YIrCoSi2 [I-4m2] by PET-OMat-S (machine-learned potential) -> enthalpy of formation -0.96 eV/atom
WMo2Si6 [C222] by SevenNet-0 (machine-learned potential) -> enthalpy of formation -0.48 eV/atom
PdNb2S6 [C2/m], atomically thin sheet, layer count 1 by PET-OMAD-S (machine-learned potential) (remark: doubtful: it includes the strain energy of another functional's geometry) -> enthalpy of formation -0.88 eV/atom
ScGaAlInO6 [R3] by r2SCAN -> enthalpy of formation -2.70 eV/atom
K2S3 (potassium trisulfide) [Cmc21] by PBE (remark: doubtful: it includes the strain energy of another functional's geometry) -> enthalpy of formation -0.80 eV/atom; vs experiment: formation enthalpy = -467.3 kJ/mol, or -0.9687 eV/atom (powder, 298.15 K, National Bureau of Standards selected value from evaluated thermochemical measurements)
Pt3S3TeSe2, atomically thin sheet by PET-OMAD-S (machine-learned potential) -> enthalpy of formation -0.34 eV/atom
In3Ga2AlN6 [Cm] by PET-OMAD-S (machine-learned potential) -> enthalpy of formation -0.45 eV/atom
CaPt3O4 [Pm-3n] by PBE+rVV10L (remark: doubtful: it includes the strain energy of another functional's geometry) -> enthalpy of formation -1.13 eV/atom
CaZnBiF [P4/nmm] by PET-MAD-S 1.6 (machine-learned potential) -> enthalpy of formation -1.77 eV/atom
WSeS (tungsten sulfoselenide) [C2/m], atomically thin sheet, layer count 1 by r2SCAN+rVV10+SOC (remark: doubtful: it includes the strain energy of another functional's geometry) -> enthalpy of formation -0.71 eV/atom
MgPb3I8 [P2/m], sheet, 1 layer by PBE+D3(BJ) -> enthalpy of formation -0.96 eV/atom
InScAl2O6 [P21/c] by MACE-MPA-0 (machine-learned potential) -> enthalpy of formation -2.75 eV/atom